{"compound": "MgInAlO4", "space_group": "R3m", "system": "Zn substituting for Mg, 1 in 4", "method": "PBE", "calculated maximum gap around the Fermi energy [eV]": 2.200, "calculated HOMO-LUMO gap [eV]": 2.200}
{"compound": "Zn5C2Te", "space_group": "P31m", "system": "under -2% of biaxial strain in the (0001) plane (on the ordered crystal's own axes)", "method": "HSE06", "calculated maximum gap around the Fermi energy [eV]": 0.682, "calculated HOMO-LUMO gap [eV]": 0.682}
{"compound": "AlGaInP3", "space_group": "Cm, No. 8", "system": "neutral missing gallium atom, supercell size: 36 atoms", "method": "PBE", "remark": "doubtful: the moment doesn't fit the electron count, so bands are partly filled on this k-mesh", "calculated maximum gap around the Fermi energy [eV]": 1.262, "calculated HOMO-LUMO gap [eV]": 0.000}
{"compound": "carborundum", "space_group": "P3m1, No. 156", "system": "antimony at the silicon position (site 3 of 5), on 1 of 20 sublattice sites", "method": "rSCAN", "calculated maximum gap around the Fermi energy [eV]": 2.135, "calculated HOMO-LUMO gap [eV]": 0.000, "experiment": "undoped SiC (P63mc): band gap = 3.33 eV (optical)"}
{"compound": "lanthanum gallium oxide", "space_group": "Imma, No. 74", "method": "r2SCAN0", "calculated maximum gap around the Fermi energy [eV]": 6.442, "calculated HOMO-LUMO gap [eV]": 6.442, "experiment": "LaGaO3 (orthorhombic perovskite, Pnma): band gap = 4.4 eV"}
{"compound": "GaTeCl", "space_group": "Pnnm", "system": "neutral Te interstitial, 24-atom cell", "method": "HSE06@PBE", "calculated maximum gap around the Fermi energy [eV]": 2.156, "calculated HOMO-LUMO gap [eV]": 2.156}
{"compound": "zinc-blende ZnS", "space_group": "F-43m", "method": "HSE06@PBE", "calculated maximum gap around the Fermi energy [eV]": 3.386, "calculated HOMO-LUMO gap [eV]": 3.386, "experiment": "band gap = 3.6 eV (sphalerite, at Γ)"}
{"compound": "SrSi6N8", "space_group": "Imm2, No. 44", "method": "PBEsol+D3(BJ)", "calculated maximum gap around the Fermi energy [eV]": 3.124, "calculated HOMO-LUMO gap [eV]": 3.124, "experiment": "band gap = 3.6 eV (powder, diffuse reflectance edge)"}
{"compound": "ordered MgSn0.5Si0.5N2", "space_group": "Pc, No. 7", "system": "neutral magnesium interstitial, supercell size: 32 atoms", "method": "HSE06@PBE", "calculated maximum gap around the Fermi energy [eV]": 1.941, "calculated HOMO-LUMO gap [eV]": 1.941}
{"compound": "trinickel tellurate", "space_group": "R3, No. 146", "system": "neutral missing nickel atom (site 2 of 3), supercell size: 40 atoms", "method": "PBEsol", "calculated maximum gap around the Fermi energy [eV]": 0.229, "calculated HOMO-LUMO gap [eV]": 0.000, "experiment": "undoped Ni3TeO6 (R3): band gap = 2.6 eV (single crystal, optical transmittance)"}
{"compound": "ordered In0.25Ga0.5Al0.25As", "space_group": "P-4m2, No. 115", "method": "r²SCAN", "calculated maximum gap around the Fermi energy [eV]": 0.881, "calculated HOMO-LUMO gap [eV]": 0.881}
{"compound": "glaserite-type K1.5Na0.5SeO4", "space_group": "P-3m1, No. 164", "system": "tellurium at the selenium position, on 1 of 6 sublattice sites", "method": "HSEsol", "calculated maximum gap around the Fermi energy [eV]": 5.271, "calculated HOMO-LUMO gap [eV]": 5.271}
{"compound": "ordered Sn0.5Ge0.5Se0.5Te0.5", "space_group": "Pm, No. 6", "method": "LDA", "calculated maximum gap around the Fermi energy [eV]": 0.474, "calculated HOMO-LUMO gap [eV]": 0.474}
{"compound": "ordered Ga0.5Al0.5B2N3", "space_group": "P3m1, No. 156", "method": "HSE06@PBE", "calculated maximum gap around the Fermi energy [eV]": 4.507, "calculated HOMO-LUMO gap [eV]": 4.507}
{"compound": "HfTiO4", "space_group": "Pmn21", "system": "Sb substituting for Ti, 1 in 4", "method": "PBEsol", "calculated maximum gap around the Fermi energy [eV]": 1.984, "calculated HOMO-LUMO gap [eV]": 0.459, "experiment": "HfTiO4 (orthorhombic, Pbcn): optical gap = 3.42 eV (nanostructure, nanocrystalline sputtered film, allowed indirect transition, optical transmission)"}
{"compound": "ordered Si0.5Ge0.5", "space_group": "I-4m2, No. 119", "system": "boron at the silicon position (next to 2 Ge and 2 Si), on 1 of 15 sublattice sites", "method": "GFN1-xTB (tight binding)", "calculated maximum gap around the Fermi energy [eV]": 0.265, "calculated HOMO-LUMO gap [eV]": 0.000, "experiment": "Si0.5Ge0.5 (alloy, amorphous): optical gap = 1.43 eV (film, hydrogenated a-Si,Ge:H, about 50 at.% Ge, magnetron sputtered, Tauc plot)"}